DFT results

Q: What does r2SCAN+rVV10 give for CsCuAlF$_{6}$ (space group C2)?
A: The average volume per atom is 16 Å^3/atom.

Q: What does DFT-PBEsol give for Lu2Sc2N2O3 (space group Cm)?
A: The average volume per atom is 13 Å^3/atom.

Q: What does DFT-PBEsol give for Hf$_{2}$CuNi (space group Amm2)?
A: The average volume per atom is 16 Å^3/atom.

Q: What does DFT-PBEsol give for Hf2Nb2CN (space group Cmmm)?
A: The average volume per atom is 15 Å^3/atom.

Task: estimate the DFT-r2SCAN result for AcGaF$_{6}$ (space group R$\bar{3}$m) (8 GPa).
Answer: average volume per atom 12 Å^3/atom

Task: estimate the DFT-HSE06 result for GeSb$_{3}$ (space group R$\bar{3}$m).
Answer: average volume per atom 28 Å^3/atom

Task: estimate the DFT-r2SCAN result for LaWF$_{6}$ (space group Fm$\bar{3}$m).
Answer: average volume per atom 21 Å^3/atom

Task: estimate the DFT-r2SCAN result for Th4N4BrCl3 (space group I4mm).
Answer: average volume per atom 20 Å^3/atom

Task: estimate the DFT-HSE06 result for RuNi (space group R$\bar{3}$m).
Answer: average volume per atom 12 Å^3/atom

Q: What does PET-OMat-S (machine-learned potential) give for ordered In$_{0.25}$Al$_{0.75}$As$_{0.75}$P$_{0.25}$ (space group P3m1)?
A: The average volume per atom is 24 Å^3/atom.

Task: estimate the DFT-PBEsol result for ordered GaP$_{0.5}$As$_{0.5}$ (space group P3m1).
Answer: average volume per atom 21 Å^3/atom

Q: What does BLYP give for Sn$_{3}$HfO$_{8}$ (space group Cmmm)?
A: The average volume per atom is 13 Å^3/atom.

Q: What does DFT-HSE06 give for In$_{4}$GaNSb$_{4}$ (space group R3m)?
A: The average volume per atom is 30 Å^3/atom.

Q: What does DFT-r2SCAN give for NbW$_{4}$Mo (space group C2/m) (-1.5% [010] uniaxial strain)?
A: The average volume per atom is 16 Å^3/atom.

Q: What does r2SCAN+SOC give for BaMgAl (space group I4/mmm)?
A: The average volume per atom is 32 Å^3/atom.

Task: estimate the DFT-PBEsol result for WNbZrSnS8 (space group P-1).
Answer: average volume per atom 21 Å^3/atom

Task: estimate the DFT-HSE06 result for Ta$_{2}$Ti$_{3}$Mn (space group R$\bar{3}$m).
Answer: average volume per atom 16 Å^3/atom

Task: estimate the DFT-r2SCAN result for VRu2 (space group Immm) (-1.6% biaxial strain in the (100) plane).
Answer: average volume per atom 13 Å^3/atom

Q: What does DFT-PBEsol give for K4Pd2TeSe3 (space group Cm)?
A: The average volume per atom is 28 Å^3/atom.

Task: estimate the DFT-r2SCAN result for tin(II) telluride (SnTe) (space group P6$_{3}$/mmc).
Answer: average volume per atom 33 Å^3/atom
Experiment gives SnTe (Fm-3m) a volume of 31.45 Å³/atom (diffraction).

Q: What does rVV10 give for SnCl4 (space group I-42m)?
A: The average volume per atom is 29 Å^3/atom.

Task: estimate the DFT-HSE06 result for PtPdAgIn (space group Cmm2).
Answer: average volume per atom 17 Å^3/atom

Q: What does DFT-r2SCAN give for SnPbSSe (space group Cm)?
A: The average volume per atom is 28 Å^3/atom.

Q: What does DFT-PBEsol give for KAuCdS$_{2}$ (space group P2/c)?
A: The average volume per atom is 25 Å^3/atom.

Q: What does DFT-HSE06 give for lanthanum ferrite (LaFeO$_{3}$) (space group Imma) (remark: doubtful)?
A: The average volume per atom is 12 Å^3/atom.
Experiment gives LaFeO3 (Pnma) a volume of 12.11 Å³/atom (diffraction).

Task: estimate the DFT-r2SCAN result for NaLaGeO$_{4}$ (space group P4/nmm).
Answer: average volume per atom 13 Å^3/atom

Q: What does DFT-PBEsol give for TiNb$_{2}$N$_{3}$ (space group Cm)?
A: The average volume per atom is 10 Å^3/atom.

Q: What does AM05 give for face-centered cubic palladium ((110) in-plane biaxial strain of -0.8%)?
A: The average volume per atom is 14 Å^3/atom.
Measurements on unstrained Pd (Fm-3m) find a volume of 14.75 Å³/atom (diffraction).

Q: What does SevenNet-0 (machine-learned potential) give for Mn3FeAl4 (space group P4/mmm)?
A: The average volume per atom is 12 Å^3/atom.

Task: estimate the DFT-r2SCAN result for KBC (space group P6$_{3}$/mmc).
Answer: average volume per atom 12 Å^3/atom

Q: What does optB88-vdW give for PtNi$_{2}$Si$_{4}$ (space group R$\bar{3}$m) (3 GPa)?
A: The average volume per atom is 14 Å^3/atom.

Task: estimate the PET-MAD-S 1.6 (machine-learned potential) result for baddeleyite titanium dioxide ((001) in-plane biaxial strain of -1.5%).
Answer: average volume per atom 10 Å^3/atom
In the lab, unstrained TiO2 (P21/c) shows a volume of 8.68 Å³/atom (diffraction).